Computed values

We ran DFT (r2SCAN) on monoclinic LiNb$_2$O$_5$ (space group No. 9) and found that its magnetization M is 0.0 μB/atom. When rhombohedral Zn$_3$ScGaO$_6$ (space group No. 160) is calculated with DFT (r2SCAN), the aa component of the lattice thermal conductivity tensor at 300 K (BTE with r2SCAN force constants) is 23.81 W/(m·K), the component of the lattice thermal conductivity tensor along b at 300 K (DFT-r2SCAN, BTE) is 23.81 W/(m·K), the r2SCAN BTE lattice thermal conductivity along c at 300 K is 10.82 W/(m·K), the phonon mean free path at which the normalized cumulative κ$_L$ reaches 0.5 (BTE with r2SCAN, T = 300 K) is 79.6 nm, the Tr(κ$_L$)/3 of the isotopically pure material at 300 K (BTE, r2SCAN functional) is 20.34 W/(m·K) and the four-phonon (4ph) share of scattering among the phonons responsible for heat transport at 300 K from the Peierls–Boltzmann equation in r2SCAN is 7.0 %. When monoclinic Pr$_3$SbTe$_2$ (space group No. 12) is calculated with r²SCAN+rVV10, the formation energy from the elements is -1.7 eV atom⁻¹. When tetragonal Ti$_3$Si (space group No. 86) (wavelength: 633, thickness: 10) is calculated with DFT-PBEsol, the colour coordinate b* is 3, the chroma in the L*a*b* color space is 3, the solar absorption efficiency of a flat surface is 43 %, the luminous transmittance in daylight (10 nm film) is 24 %, the hyperbolic bandwidth is 0.00 eV and the reflectance contrast between polarisations at 633 nm is 1 points. When triclinic Fe$_{12}$O$_{13}$ (space group No. 2) is calculated with r²SCAN+U, the cell volume per atom is 10 Å³ per atom. We ran an optimally tuned hybrid with spin-orbit coupling on half-Heusler HfPtSn and found that its calculated energy gap is 1.1 eV. We ran r²SCAN+rVV10 on Y3NiSn3 (space group Imm2) and found that its mass per unit volume is 6.44 g/cm3, its energy above the lowest-energy combination of other phases is 98 meV/atom, its E$_{coh}$ per atom is 4.77 eV atom⁻¹ and its total DOS at the Fermi energy is 0.73 per eV per atom. We ran Boltzmann equation in PET-MAD, on a structure that the potential relaxed and DFT didn't, with In's mass set to 96 on MgIn2O4 (space group Fd-3m) (temperature: 300, mass of: In, mass: 96.0) and found that its direction-averaged lattice thermal conductivity κ$_{lat}$ at 300 K from the phonon BTE with a machine learning potential and one element's atomic mass altered is 25.26 W/(m·K), its maximum directional κ$_{lat}$ at T = 300 K from the phonon BTE with an ML potential and an artificial mass for one element is 25.26 W/(m·K), its lattice thermal conductivity along the least conductive direction at 300 K (BTE, machine-learned potential, atomic mass of one element changed) is 25.26 W/(m·K), its ratio of κ$_{ph}$ along the most conductive direction to that along the least conductive at 300 K with one element assigned a different mass (Boltzmann transport, ML force field) is 1.00, its isotopically pure κ$_{lat}$ at 300 K (orientational average, phonon BTE, machine-learned force field, mass substitution on one element) is 25.37 W/(m·K) and its MLIP-BTE average phonon linewidth normalized by frequency at 300 K with mass substitution on one element is 1.15 %. We ran DFT (r2SCAN) on the (130) surface of Pr2Ga2Ge (space group Immm) and found that its surface energy σ is 0.8 J m-2. When Zn2Te3O8 (space group C2/c) is calculated with DFT (r2SCAN), the aa component of the lattice thermal conductivity tensor at 300 K (BTE with r2SCAN force constants) is 1.93 W/(m·K), the component of the lattice thermal conductivity tensor along b at 300 K (DFT-r2SCAN, BTE) is 1.65 W/(m·K), the r2SCAN BTE lattice thermal conductivity along c at 300 K is 1.98 W/(m·K), the phonon mean free path at which the normalized cumulative κ$_L$ reaches 0.5 (BTE with r2SCAN, T = 300 K) is 12.3 nm, the Tr(κ$_L$)/3 of the isotopically pure material at 300 K (BTE, r2SCAN functional) is 1.81 W/(m·K) and the four-phonon (4ph) share of scattering among the phonons responsible for heat transport at 300 K from the Peierls–Boltzmann equation in r2SCAN is 16.4 %. When BaBS3 (space group P1) is calculated with TASK, the calculated energy gap is 2.7 eV. When the (100) surface of Bi5Fe2O12 (space group C2/m) is calculated with DFT (r2SCAN), the work function Φ is 4.4 eV. We ran r²SCAN+rVV10 on triclinic ZnHPO$_4$·H$_2$O (space group No. 1) and found that its shear modulus is 25 GPa and its elastic modulus (E) is 64 GPa. We ran DFT (r2SCAN) on orthorhombic TaO(PO$_4$) (space group No. 62) and found that its calculated E$_P$ at the smallest direct gap is 0.00 eV. We ran DFT (r2SCAN) on Sc4Ga4O11 (space group P1) and found that its aa component of the lattice thermal conductivity tensor at 300 K (BTE with r2SCAN force constants) is 2.84 W/(m·K), its component of the lattice thermal conductivity tensor along b at 300 K (DFT-r2SCAN, BTE) is 2.99 W/(m·K), its r2SCAN BTE lattice thermal conductivity along c at 300 K is 2.69 W/(m·K), its phonon mean free path at which the normalized cumulative κ$_L$ reaches 0.5 (BTE with r2SCAN, T = 300 K) is 17.6 nm, its Tr(κ$_L$)/3 of the isotopically pure material at 300 K (BTE, r2SCAN functional) is 2.85 W/(m·K) and its four-phonon (4ph) share of scattering among the phonons responsible for heat transport at 300 K from the Peierls–Boltzmann equation in r2SCAN is 10.9 %. When orthorhombic Cr$_3$Rh$_7$ (space group No. 38) is calculated with DFT (r2SCAN), the calculated energy gap is 0.0 eV. When Ca2BiScO6 (space group P21/c) is calculated with phonons at Γ and the response to a field (r²SCAN), the static dielectric constant used in AMSET is 22.0 and the effective phonon energy for polar optical scattering is 63 meV. When orthorhombic V$_{10}$Ge$_3$Si$_3$ (space group No. 42) (wavelength: 800, thickness: 10) is calculated with DFT (r2SCAN), the plasma energy (minimum over polarisation directions) is 1.55 eV, the ratio of the two largest principal plasma energies (smaller/larger) is 0.99, the reflectance at 800 nm is 60 %, the localized surface plasmon resonance quality factor −ε$_1$/ε$_2$ at 800 nm is 0.00, the L* is 79 and the colour coordinate a* is 1. When cubic Ni$_2$GeO$_4$ (space group No. 227) is calculated with Boltzmann equation in r²SCAN, the off-diagonal fraction κ$_{OD}$/κ$_L$ at 300 K (BTE, r2SCAN) is 2.00 % and the mode-averaged phonon linewidth normalized by frequency at 300 K with the r2SCAN meta-GGA is 0.9 %. When tetragonal CuHg$_2$AlS$_4$ (space group No. 82) is calculated with DFT (r2SCAN), the absolute ratio of negative- to positive-Grüneisen mode contributions to thermal expansion at 300 K, calculated with r²SCAN is 12 % and the r2SCAN full-QHA average linear CTE at 300 K is 7.9 ×10⁻⁶ K⁻¹. We ran r²SCAN+rVV10 on Ba3Ca3Sb2N2 (space group P63/mmc) and found that its shear modulus is 38 GPa and its elastic modulus (E) is 91 GPa. We ran DFT (r2SCAN) on hexagonal Zn$_2$InGaO$_5$(10$\bar{1}$2) (space group No. 194) and found that its surface energy σ is 1.3 J m-2. We ran DFT (r2SCAN) on orthorhombic WMo(201) (space group No. 65) and found that its surface energy σ is 3.7 J m-2. We ran r²SCAN+U on Ruddlesden–Popper Na$_2$Gd$_2$Ti$_3$O$_{10}$ (remark: without LO-TO splitting) and found that its highest-frequency Γ mode without LO–TO splitting is 896 cm^-1. We ran harmonic phonons (r²SCAN, with PBEsol+U's Born charges) on orthorhombic La$_3$FeO$_6$ (space group No. 36) (element: O) and found that its softest optical mode frequency at the Γ point (r2SCAN, negative for an unstable mode) is 67 cm^-1, its highest Γ-point phonon frequency without LO-TO splitting (r2SCAN) is 634 cm^-1, its DFT (r2SCAN) frequency of the lowest-lying period-doubling lattice mode (imaginary taken as negative) is 49 cm^-1, its frequency of the most unstable phonon mode from r2SCAN (negative, or 0 if all modes are stable) is 0 cm^-1, its phonon cutoff frequency from r2SCAN is 638 cm^-1 and its average phonon frequency (r2SCAN) is 284 cm^-1. When ZnSnSbP (space group Cc) is calculated with r²SCAN+rVV10, the lattice contribution to the thermal conductivity at 300 K, maximized over direction (Boltzmann equation, r2SCAN functional) is 13.63 W/(m·K). Experiment gives Li2O2 (P63/mmc) an optical gap of 3.0 eV (powder, 295 K, UV/Vis diffuse reflectance) and a density of 2.31 g/cm³ (hexagonal, 298 K). When Föppl-structure Li$_2$O$_2$ is calculated with hybrid DFT (HSE06), the calculated smallest direct gap is 4.69 eV, the mass per unit volume is 2.38 g/cm3 and the energy above the lowest-energy combination of other phases is -5 meV/atom. We ran DFT-PBEsol on Tc2Si (space group I4/mmm) and found that its ω$_{log}$ is 25.3 meV, its defect-free London length λ$_L$ is 39 nm, its coherence length ξ of the defect-free superconductor is 744 nm, its Fermi-surface variation of the superconducting energy gap Δ is 61 % and its λ⟨ω²⟩ is 338 meV². When triclinic Dy$_{12}$Ge$_5$S$_{28}$ (space group No. 1) is calculated with r²SCANh (remark: 4f levels left out), the calculated energy gap is 2.0 eV. We ran r²SCAN+rVV10 on orthorhombic NbBr$_2$Cl$_2$(112) (space group No. 71) and found that its surface energy σ is 0.2 J m-2. We ran DFT (r2SCAN) on CaMgAl4 (space group F-43m) and found that its resistivity ρ at 300 K is 12 μΩ-cm. Experiment gives ZrSiS (P4/nmm) a plasma energy of 1.08 eV (along c, 295 K, polarised reflectivity). We ran r²SCAN, from the optical spectrum on ZrSiS (space group P4/nmm) and found that its free-carrier plasma energy is 2.58 eV.